Calculated properties

With HSE06, we obtain for ZrAu2In (Pmmm) a density of states within about 0.2 eV of the Fermi level of 0.467 states/eV per atom.

With r²SCAN, we obtain for hexagonal HfLiNO (#187) an energy of formation of -2.42 eV per atom.

With PBEsol+SOC, we obtain for rhombohedral NiNa2O2 (#166) a density of states within about 0.2 eV of the Fermi level of 0.490 states/eV per atom, a largest spin moment on one atom of 1.071 μB and a largest orbital moment on one atom, in size of 0.094 μB.

Calculations on orthorhombic CdPtBa (#63) with r²SCAN yield a theoretical band gap of 0.00 eV.

Calculations on rhombohedral ordered Cd0.6Hg0.4S (#160) with Stillinger-Weber (force field) yield a lowest optical phonon at the zone centre (negative if imaginary) of 40.62 cm⁻¹.

With LDA, we obtain for hexagonal Cu3In (#187) a theoretical band gap of 0.00 eV.

Calculations on monoclinic ordered KAl0.5In0.5O2 (#10) with r²SCAN yield a volume of 12.9 Å³ per atom.

With r²SCAN+rVV10, we obtain for tetragonal Au2Hf (#139) a volume of 18.1 Å³ per atom.

Calculations on monoclinic methane (CH4) (#15) (under 8 GPa pressure) with LDA yield a lowest optical phonon at the zone centre (negative if imaginary) of 145.5 cm⁻¹.

With PBEsol, we obtain for 1T-tantalum diselenide (uniaxially strained by +2% along [1-100], zero transverse strain) a theoretical band gap of 0.00 eV. Measurements on unstrained TaSe2 (phase not stated) find a band gap of 0 eV (a metal, no gap).

Calculations on W2CuPt (P4/mmm) with SOGGA (remark: without LO-TO splitting) yield a top optical phonon of 210 cm⁻¹.

Calculations on orthorhombic TaZrSi (#69) with PBEsol yield a lowest optical phonon at the zone centre (negative if imaginary) of 119.2 cm⁻¹, an electron-phonon coupling constant λ of 0.365 and an electrons' mean free path at 300 K of 5.631 nm.

With r²SCAN+D3(BJ), we obtain for rhombohedral In3Te4 (#166) a lattice constant a of 4.269 Å, a lattice constant c of 41.28 Å, a density of 6.536 g/cm³, a mean distance to the nearest neighbour of 2.932 Å, a shortest distance from In to its first shell of neighbours of 2.864 Å and a longest distance from In to its first shell of neighbours of 3.215 Å. In experiments on In3Te4 (R-3m), a = 4.27, c = 40.9 Å (hR7).

Calculations on Ta3Rh (Fm-3m) with MACE-MPA-0 (machine-learned potential) yield a volume of 17.0 Å³ per atom.

With r²SCAN, we obtain for tetragonal ordered In0.25Ga0.25Al0.5N (#111) (+1.6% biaxial strain parallel to (110)) a lattice constant a of 4.575 Å, a lattice constant c of 4.631 Å, a density of 5.048 g/cm³, a mean distance to the nearest neighbour of 1.955 Å, a shortest distance from Ga to its first shell of neighbours of 1.987 Å and a longest distance from Ga to its first shell of neighbours of 1.997 Å.

Calculations on anatase-type zirconia (#141) (under 4 GPa pressure) with PET-OMat-S (machine-learned potential) yield a volume of 14.3 Å³ per atom. As measured, ZrO2 (P21/c) at ambient pressure has a volume of 11.70 Å³/atom (diffraction).